Simulation summary

r²SCAN+rVV10 with independent particles and HSE06's gap, at 589 nm gives Cd<sub>2</sub>O<sub>3</sub>Ra<sub>3</sub>S<sub>2</sub> [R3m] (gap: HSE06, wavelength: 589, thickness: 500) a refractive index n at 589 nm (below the direct band gap) of 2.21 and an optical birefringence at λ = 589 nm (provided ħω is below the direct bandgap) of 0.145.
r²SCAN predicts that NiOsTi<sub>2</sub> [Fm-3m] has a maximum magnetic moment on an individual atom of 0.69 μB, a spontaneous magnetization of 0.00 T, an absolute DOS spin polarization at E<sub>F</sub> of 0.0 % and an E(lowest non-FM order) − E(FM) of -49 meV per magnetic atom.
r²SCAN+rVV10 gives rhombohedral double perovskite lead scandium tantalum oxide a theoretical density of 9.12 g/cc and a cohesive energy per atom of 6.24 eV per atom.
HSE gives NbPd<sub>2</sub>ScSn<sub>2</sub> [I-42d] a computed energy gap of 0.89 eV.
r²SCAN predicts that BeSb<sub>2</sub> [C222<sub>1</sub>] has a theoretical density of 4.93 g/cc and a decomposition energy (negative if stable) of 51 meV per atom.
r²SCAN gives MoO<sub>6</sub>Sr<sub>2</sub>Ta [P2<sub>1</sub>/m] a ΔH<sub>f</sub> of -2.97 eV per atom.
Experimentally, CrO3 (Ama2) has a volume of 14.71 Å³/atom (diffraction). r²SCAN+rVV10 gives CrO<sub>3</sub> (chromic anhydride) [R3] a volume per atom of 15.0 Å³ per atom.
r²SCAN+U fit to orders, Monte Carlo predicts that FeSnF5 [I4] (transition: Néel) has a Néel temperature from energy mapping of 57 K.